Computed values

Ba2GaNbO6 (barium gallium niobium oxide) [P4/mmm, tetragonal], -2.4% uniaxial deformation along [100] / r2SCAN meta-GGA / energy relative to the unstrained cell 6.481 meV/atom / uniaxial stress, positive in tension -6.682 GPa
AsS [Fm-3m] / DFT-LDA / mean Fermi velocity 11.74 10⁵ m/s
silver (Ag) [Fm-3m, cubic] / DFT (PBEsol) / volume 16.6 Å³ per atom; vs expt.: volume 17.05 Å³/atom (293 K, diffraction)
GeMnSe4 [C2/m, monoclinic] / rVV10 / density of states within about 0.2 eV of the Fermi level 0.419 states/eV per atom / spin polarisation near the Fermi level -9.22 % / shear modulus (Hill average) 17.62 GPa / Young's modulus (Hill average) 46.48 GPa / largest spin moment on one atom 2.758 μB / Poisson's ratio (Hill average) 0.319
C2H10N2Se5 [P21212, orthorhombic] / HSE06+D3(BJ) (remark: doubtful: it includes the strain energy of another functional's geometry) / formation energy -0.05 eV per atom
IAtCl2 [P-1], at 1 GPa / HSE06+D3 / calculated smallest direct gap 1.328 eV
intermetallic TiNbMoCu [Pmmm, orthorhombic], +1.5% biaxial strain in (001), no Poisson relaxation / DFT (PBEsol) / density of states within about 0.4 eV of the Fermi level 0.885 states/eV per atom / energy relative to the unstrained cell 7.531 meV/atom / mean in-plane stress, positive in tension 5.420 GPa
InSbSSe2 [P3m1, trigonal], +0.5% uniaxial deformation along [11-20] / HSE06+D3(BJ) / onset of strong absorption (10 per μm) 1.931 eV / reflectance at 589 nm 45.65 % / refractive index at 589 nm 4.978 / extinction coefficient at 589 nm 0.950 / refractive index at 193 nm 1.046 / extinction coefficient at 193 nm 1.922
GeSiCSn [I212121, orthorhombic], +1% uniaxial deformation along [010] / r2SCAN meta-GGA / calculated smallest direct gap 1.077 eV
Cr4Zn2CN [P-3m1, trigonal] / PET-OMat-S (machine-learned potential) / bulk modulus 138 GPa
C2H6Cl2STe [P21, monoclinic] / HSE06+BSE / binding energy of the lowest direct exciton 1.517 eV / energy of the lowest bright exciton 2.696 eV
Ge3Si4C3 [R3m, rhombohedral] / PET-OMat-S (machine-learned potential) / volume 15.2 Å³ per atom
Ga6AlN3As4 [Imm2, orthorhombic] / vdW-DF2 / formation energy -0.13 eV per atom
ordered ZnS0.2Te0.8 [Imm2, orthorhombic] / r2SCAN meta-GGA / hole mass (harmonic mean over directions) 0.379 m_e
SnAu2F8 (tin gold fluoride) [P-1, triclinic] / B3LYP / calculated smallest direct gap 3.337 eV
ordered Cs0.5Rb1.5ZnSn [Pm, monoclinic] / HSE06 hybrid DFT / calculated band gap 0.89 eV
Cs3GeSb3 [Cm, monoclinic], lattice parameters set to Cs3PbSb3 values / HSE06 hybrid DFT / calculated smallest direct gap 0.219 eV
intermetallic Hf2VW3 [P4/mmm, tetragonal] / MACE-MPA-0 (machine-learned potential) / formation energy 0.13 eV per atom
In5BAs6 [Pm, monoclinic], (001) in-plane biaxial strain of -1% / DFT (PBEsol) / volume 24.9 Å³ per atom
intermetallic Hf4Co [Ibam, orthorhombic] / MACE-MPA-0 (machine-learned potential) / bulk modulus 103 GPa
Zr2Si3Ge [Amm2] / BEEF-vdW / density of states within about 0.2 eV of the Fermi level 0.253 states/eV per atom
RbK4CuAs2 (rubidium potassium copper arsenide) [R-3m, rhombohedral], lattice parameters set to RbK4CuSb2 values / DFT (PBEsol) (remark: doubtful: the gap is so narrow that the bands may be inverted) / electron effective mass 0.17 electron masses
InScTl2Se4 (indium scandium thallium selenide) [P2/m, monoclinic] / r2SCAN meta-GGA / shear modulus (Hill average) 23.39 GPa / Young's modulus (Hill average) 60.07 GPa / Poisson's ratio (Hill average) 0.284 / longitudinal speed of sound in a polycrystal 3.370 km/s / transverse speed of sound in a polycrystal 1.851 km/s / elastic Debye temperature 205.0 K
Al5As3Se3 [Pmm2, orthorhombic] / DFT (PBEsol) / electron effective mass 0.29 electron masses